Crystal & Symmetry & Case & Theory & Remark & Computed minimum direct band gap [eV] & experiment \\
\hline
LiSc$_2$NbO$_6$ & R3, no. 146 & - & r²SCAN+rVV10 & - & 4.460 & - \\
Sn$_2$SiS$_2$Se$_4$ & P3m1, no. 156 & under 1 GPa pressure & HISS & - & 1.668 & - \\
Ca₂AuN & R-3m, No. 166 & on the lattice of Ba2AuN & CAM-B3LYP & - & 3.952 & - \\
In$_3$TaS$_4$ & I$\bar{4}$3m, no. 217 & - & DFT (PBEsol) & - & 1.853 & - \\
Cs$_3$NaSe & Pm$\bar{3}$m, no. 221 & - & B3PW91 & - & 1.391 & - \\
Cu$_2$HgSnSTe$_3$ & Cm, no. 8 & - & hybrid DFT (HSE06) & doubtful & 0.451 & - \\
GaAl$_2$N$_3$ & P6$_3$mc, no. 186 & - & hybrid DFT (HSE06) & - & 4.582 & GaAl2N3 (alloy, P63mc): band gap 4.87 eV (film, optical transmittance and reflectance) \\
MgV$_2$O$_6$ & C2/m, no. 12 & uniaxial strain ε = -3.6% along [100] & GW (G0W0 from HSE06) & doubtful: a label or description may not fit the structure that was computed & 5.376 & - \\